Within DFT-r2SCAN, LiBa4Lu3H6O6 (Im-3m) is found to have a formation enthalpy of -2.13 eV atom⁻¹. Within DFT-r2SCAN, distorted-rutile NbO2 (I4_1/a) is found to have a formation enthalpy of -2.79 eV atom⁻¹. In experiments on it, the formation enthalpy is -2.7439 eV/atom. ε-Ti2N (P42/mnm) was studied in DFT-r2SCAN, where its formation enthalpy equals -1.46 eV atom⁻¹. In experiments on Ti2N (P42/mnm), the formation enthalpy is -397.4 kJ/mol (handbook value quoted as experimental). LiGaO2 (I4_1/amd) was studied in r2SCAN+rVV10, where its formation enthalpy equals -2.21 eV atom⁻¹.